Calculated properties

At the r²SCAN level, Rb3Au3As2 [R-3m, No. 166] shows a computed band gap of 1.5 eV.
According to HSE06, half-Heusler YNiSb has a computed band gap of 0.4 eV.
At the HSE06 level, CaScH5 [C2/c, No. 15] shows a computed band gap of 2.1 eV.
At the DD-r2SCANH with spin-orbit coupling level, Ag2ZrSe3 [C2/m, No. 12] shows a computed band gap of 1.5 eV.
At the HSE06 level, Pb2ZnO5 [Cmcm, No. 63] shows a computed band gap of 0.8 eV.
At the r²SCAN level, barium borophosphate (BaBPO5) [P3221, No. 154] shows a computed band gap of 6.4 eV.
At the HSE06 level, Sr4PdO6 [R-3c, No. 167] shows a computed band gap of 3.3 eV.
At the r2SCAN+rVV10 level, PbMg2F6 [P-31m, No. 162] shows a computed band gap of 5.7 eV.
According to DD-RSH-CAM with spin-orbit coupling, yttrium cyanamide (Y2(CN2)3) [C2/m, No. 12] has a computed band gap of 4.5 eV.
At the HSE06 level, chalcopyrite magnesium silicon arsenide [I-42d, No. 122] shows a computed band gap of 1.8 eV. Measurements on it find a band gap of 1.83 eV.
According to HSE06, La3SnO6 [R-3] has a computed band gap of 3.3 eV.
At the HSE06 level, scandium(III) selenite (Sc2(SeO3)3) [P63/m, No. 176] shows a computed band gap of 5.7 eV.
At the r2SCAN+rVV10 level, CaIr [R-3m] shows a computed band gap of 0.0 eV.
At the r2SCANh level, Bi3GaO6 [Cm] (no spin) shows a computed band gap of 3.6 eV.
At the HSE06 level, Ga2AlAsTe3 [Cm] shows a computed band gap of 0.8 eV.
According to HSE06, Cu2ZnSiSe2S2 [C2, No. 5] has a computed band gap of 2.0 eV.
At the GW (G₀W₀@r2SCAN) level, fergusonite yttrium orthotantalate [C2/c, No. 15] (start: r²SCAN) shows a computed band gap of 6.3 eV. Experiment gives it an optical gap of 5.0 eV (single crystal, absorption edge from Tauc plots of polarized transmittance).
At the HSE06 level, Ba3Zn3(TeO6)(PO4)2 [P321] shows a computed band gap of 5.0 eV.
According to HSE06, LuTa3O9 [P21/m, No. 11] has a computed band gap of 5.0 eV.
According to r²SCAN, RbGeIO6 [P312] has a computed band gap of 3.5 eV.
According to DD-RSH-CAM with spin-orbit coupling, Bi4Sb2S9 [C2/c] has a computed band gap of 1.7 eV.
According to B3LYP, Zn16O15Se [Cm, No. 8] has a computed band gap of 2.4 eV.
At the HSE06 level, Ba2Ag2Te3 [R-3m] shows a computed band gap of 2.1 eV.
At the G0W0 with spin-orbit coupling level, ordered Sb2Se1.5S1.5 [Pmc21, No. 26] shows a computed band gap of 1.5 eV. In experiments on Sb2Se1.5S1.5 (alloy, Pnma), the band gap is 1.33 eV (nanostructure, optical absorption).